When CdGaSbS (space group R3m, No. 160) is calculated with r²SCAN, the volume is 27 Å³ per atom. We ran PET-OMat-S (machine-learned potential) on Sr<sub>3</sub>CdSb<sub>2</sub>O<sub>9</sub> (space group P-3m1, No. 164) and found that its volume is 14 Å³ per atom. We ran MACE-MPA-0+D3(BJ) (machine-learned potential) on Ag2CdGeSe3Te (space group Cm) (-1% uniaxial strain along [100]) and found that its volume is 27 Å³ per atom. We ran r²SCAN on Ni<sub>3</sub>Au<sub>3</sub>Sn<sub>2</sub> (space group Pm, No. 6) (+1.6% biaxial strain parallel to (001)) and found that its volume is 16 Å³ per atom. When Rb2KAg3Sb2 (space group R-3m) is calculated with PET-OMat-S (machine-learned potential), the volume is 35 Å³ per atom. When unstrained BaCu2O2 (I41/amd) is measured, the volume is 16.48 Å³/atom (diffraction). We ran DFT-LDA on BaCu<sub>2</sub>O<sub>2</sub> (space group I4<sub>1</sub>/amd, No. 141) (+1.5% biaxial strain parallel to (110)) and found that its volume is 16 Å³ per atom. In experiments on SrO2 (I4/mmm) at ambient pressure, the volume is 13.76 Å³/atom (diffraction). We ran PBEsol+D3 on SrO<sub>2</sub> (space group Pnma, No. 62) (under 10 GPa) and found that its volume is 12 Å³ per atom. When La2Fe4RhB4 (space group Fmmm) is calculated with GGA-PBEsol, the volume is 12 Å³ per atom. We ran r²SCAN on Mg<sub>2</sub>Cd<sub>3</sub>AgCu<sub>2</sub> (space group C222, No. 21) and found that its volume is 17 Å³ per atom. When Cd<sub>5</sub>Zn<sub>2</sub>S<sub>6</sub>Se (space group R3m, No. 160) (ε_[0001] = -2%, uniaxial) is calculated with GGA-PBEsol, the volume is 23 Å³ per atom. When Au<sub>6</sub>InSb (space group I4/mmm, No. 139) is calculated with DFT-LDA, the volume is 18 Å³ per atom. When Ta2W3Sn (space group Cmmm) is calculated with PET-OMAD-S (machine-learned potential), the volume is 17 Å³ per atom. When Ge<sub>3</sub>Sn<sub>2</sub>SeTe<sub>4</sub> (space group Imm2, No. 44) (+1% biaxial strain parallel to (001)) is calculated with HSE, the volume is 29 Å³ per atom. We ran SevenNet-l3i5 (machine-learned potential) on TaTi (space group P4/nmm, No. 129) and found that its volume is 18 Å³ per atom. When BaSr<sub>2</sub>Ag<sub>3</sub>O<sub>6</sub> (space group C2/m, No. 12) is calculated with GGA-PBEsol, the volume is 15 Å³ per atom. When BaHgAsF (space group P4/nmm) (at 1.5 GPa) is calculated with DFT-LDA, the volume is 21 Å³ per atom. In the lab, unstrained ScVO4 (I41/amd) shows a volume of 11.72 Å³/atom (diffraction). We ran r²SCAN on zircon-type ScVO<sub>4</sub> (space group I4<sub>1</sub>/amd, No. 141) (ε_[001] = -2.4%, uniaxial) and found that its volume is 12 Å³ per atom. We ran MACE-MPA-0 (machine-learned potential) on LaPtAlO<sub>6</sub> (space group P312, No. 149) and found that its volume is 13 Å³ per atom. When InGaAl3Sb5 (space group R3m) (+3% biaxial strain in the (0001) plane) is calculated with HSE, the volume is 32 Å³ per atom. We ran GGA-PBEsol on MgZnSiO4 (space group Cm) and found that its volume is 10 Å³ per atom. When BAl<sub>6</sub>P<sub>2</sub>As<sub>5</sub> (space group Imm2, No. 44) (-0.5% biaxial strain parallel to (001)) is calculated with GGA-PBEsol, the volume is 21 Å³ per atom. We ran DFT-LDA on FeCo<sub>2</sub>Al<sub>3</sub> (space group I4/mmm, No. 139) and found that its volume is 11 Å³ per atom. When Na2YAsO4 (space group P2/m) is calculated with r²SCAN, the volume is 13 Å³ per atom. When Sc<sub>2</sub>Ga<sub>3</sub> (space group Immm, No. 71) (+0.5% biaxial strain parallel to (100)) is calculated with r²SCAN, the volume is 19 Å³ per atom. When Pt<sub>2</sub>GeSi (space group Pmc2<sub>1</sub>, No. 26) is calculated with WC, the volume is 16 Å³ per atom. In the lab, unstrained LaZn2 (Imma) shows a volume of 23.00 Å³/atom (diffraction). When LaZn2 (space group Imma) (-0.75% biaxial strain in the (010) plane) is calculated with GGA-PBEsol, the volume is 21 Å³ per atom. When Cd<sub>2</sub>Sn<sub>2</sub>HgTe<sub>5</sub> (space group P1, No. 1) is calculated with GGA-PBEsol, the volume is 28 Å³ per atom. We ran r²SCAN on TaNb2VN4 (space group Pmm2) (+1% biaxial strain in the (001) plane) and found that its volume is 10 Å³ per atom. When CSe<sub>2</sub> (space group P4<sub>2</sub>/mnm, No. 136) (under 2 GPa) is calculated with r2SCAN+D4, the volume is 25 Å³ per atom. We ran PET-OMAD-S (machine-learned potential) on In2AlP2As (space group P3m1) (-1.6% biaxial strain in the (0001) plane) and found that its volume is 24 Å³ per atom. When LaNiO6Br (space group P312) is calculated with HISS (remark: not the ground state), the volume is 12 Å³ per atom. We ran GGA-PBEsol on Ta<sub>4</sub>AlW<sub>5</sub> (space group P4/mmm, No. 123) (-1.2% biaxial strain parallel to (100)) and found that its volume is 16 Å³ per atom.